* KInSn [F-43m]: SCAN (remark: doubtful) DOS within ~0.2 eV of E_F 0.087 states/eV per atom
* titanium aluminide (TiAl) [No. 187], (0001)-plane biaxial strain: +2%: LAK atomic volume 17.4 A^3/atom
* Ti₂Si₄C₅ [No. 166]: r²SCAN (remark: doubtful: it includes the strain energy of another functional's geometry) ΔH_f -0.32 eV/atom
* Hf₄SnGeSi₂O₁₆ [No. 115], +1.6% strain along the [001] axis, no transverse cell relaxation: MACE-MPA-0 (machine-learned potential) energy difference ΔE with respect to the unstrained lattice 3.722 meV/atom, axial stress under uniaxial loading (tensile positive) 6.037 GPa
* boron nitride (BN) [No. 42], (010)-plane biaxial strain: +1.5%: rev-vdW-DF2 energy difference ΔE with respect to the unstrained lattice 12.87 meV/atom, direction-averaged in-plane stress σ_ip (positive for tension) 14.90 GPa
* InAl2N3 [Cm]: PBE+D3 conduction-band effective mass 0.22 m_e
* CdGePAs [No. 160]: GGA-PBEsol cell parameter a 4.102 angstrom, cell parameter along the c axis 19.93 angstrom, density 4.991 g cm⁻³, average nearest-neighbour interatomic distance 2.390 angstrom, shortest Cd–neighbor distance in the first coordination shell 2.468 angstrom, first-shell Cd bond distance (max.) 2.694 angstrom
* AgKBr2 [P4/mmm]: PBE+D3(BJ) m_h* (harmonic average over directions) 2.057 m_e
* tetragonal rutile tin dioxide: GGA-PBEsol incompressibility 194 GPa [experiment: bulk modulus = 212.3 GPa (rutile)]
* WSnS₄ [No. 51], -0.5% [010] uniaxial strain: PBE+D3(BJ) energy difference ΔE with respect to the unstrained lattice 0.188 meV/atom, axial stress under uniaxial loading (tensile positive) -0.715 GPa
* AlGaN₂ [No. 156], -0.5% [11̄00] uniaxial strain: GGA-PBE (remark: without LO-TO splitting) top zone-centre optical mode 685 cm-1
* Cd₄ZnO₅ [No. 139]: MACE-MPA-0 (machine-learned potential) (remark: without LO-TO splitting) top zone-centre optical mode 502 cm-1
* Sr₂Bi₂Se₅ [No. 164]: rev-vdW-DF2 density 6.136 g cm⁻³, average nearest-neighbour interatomic distance 2.998 angstrom, cell parameter a 4.286 angstrom, cell parameter along the c axis 16.81 angstrom, average of the 6 shortest interatomic distances from the Sr site 3.082 angstrom
* Mn₂AlO₄ [No. 74], (001)-plane biaxial strain: +1%: CHGNet 0.3.0 (machine-learned potential) energy difference ΔE with respect to the unstrained lattice 0.858 meV/atom, direction-averaged in-plane stress σ_ip (positive for tension) 1.350 GPa
* GaAlO3 [R-3]: GGA-PBEsol cell parameter a 4.880 angstrom, cell parameter along the c axis 13.24 angstrom, density 5.279 g cm⁻³, average nearest-neighbour interatomic distance 1.882 angstrom
* tin(II) bromide (SnBr₂) [No. 164]: rev-vdW-DF2 atomic volume 34.0 A^3/atom
* MoO3, sheet, -1.5% biaxial strain in its plane: PBE+SOC ionisation energy 8.06 eV
* HfMoNb₂Si₄ [No. 47], under 20 GPa: GGA-PBE cell parameter a 3.488 angstrom, lattice constant b 4.458 angstrom, cell parameter along the c axis 7.392 angstrom, density 8.272 g cm⁻³, average nearest-neighbour interatomic distance 2.525 angstrom, average of the 12 shortest interatomic distances from the Mo site 2.735 angstrom
* Ga₃AgSn [No. 160]: SCAN DOS within ~0.2 eV of E_F 0.336 states/eV per atom
* LaIr₃Si₂ [No. 191], (0001)-plane biaxial strain: -3%: GGA-PBEsol (remark: doubtful) DOS within ~0.2 eV of E_F 0.368 states/eV per atom
* Fe3Mn5Pt8 [Amm2]: PET-OMat-S (machine-learned potential) (remark: not the ground state; without LO-TO splitting) top zone-centre optical mode 261 cm-1
* GeSi₅C₆ [No. 156]: GFN1-xTB (tight binding) conduction-band effective mass 0.66 m_e
* Pb₂TiSnO₆ [No. 99], (001)-plane biaxial strain: +2%: HSEsol calculated lowest direct bandgap 3.024 eV
* In₃Sb [No. 25], (100)-plane biaxial strain: -2.4%: GGA-PBE (remark: doubtful) DOS within ~0.2 eV of E_F 0.488 states/eV per atom, average Fermi velocity 7.473 10⁵ m/s, energy difference ΔE with respect to the unstrained lattice 7.947 meV/atom
* NiAs-type molybdenum mononitride, strained +2.25% in shear between [112̄0] and [0001]: GGA-PBEsol DOS within ~0.2 eV of E_F 0.466 states/eV per atom, average Fermi velocity 6.951 10⁵ m/s, energy difference ΔE with respect to the unstrained lattice 4.671 meV/atom, shearing stress 6.676 GPa
* MoS2, sheet, +2% uniaxial strain along a shortest lattice vector, other dimensions held: HSE calculated lowest direct bandgap 2.016 eV
* hafnium germanate (HfGeO₄) [No. 115]: GGA-PBE atomic volume 10.9 A^3/atom [experiment: HfGeO4 (I41/a): volume = 10.34 Å³/atom (diffraction)]
* Au2Bi2PNCl2 [R3m], at 1.5 GPa: rVV10 DOS within ~0.2 eV of E_F 0.317 states/eV per atom
* AlBN2 [Pmm2], at 6 GPa: r2SCAN+rVV10 cell parameter a 2.730 angstrom, lattice constant b 5.674 angstrom, cell parameter along the c axis 4.978 angstrom, density 2.834 g cm⁻³, average nearest-neighbour interatomic distance 1.526 angstrom, shortest N–neighbor distance in the first coordination shell 1.401 angstrom
* cubic perovskite strontium titanate, +3% [001] uniaxial strain: r2SCAN+D3(BJ) atomic volume 12.0 A^3/atom [experiment: unstrained SrTiO3 (Pm-3m): volume = 11.85 Å³/atom (diffraction)]
* Pb₂FeTeO₆ [No. 225]: WC magnetic moment per atom 0.42 μB per atom
* YTaBr₇F [No. 1]: PBE+D3(BJ) (remark: doubtful) m_h* (harmonic average over directions) 2.187 m_e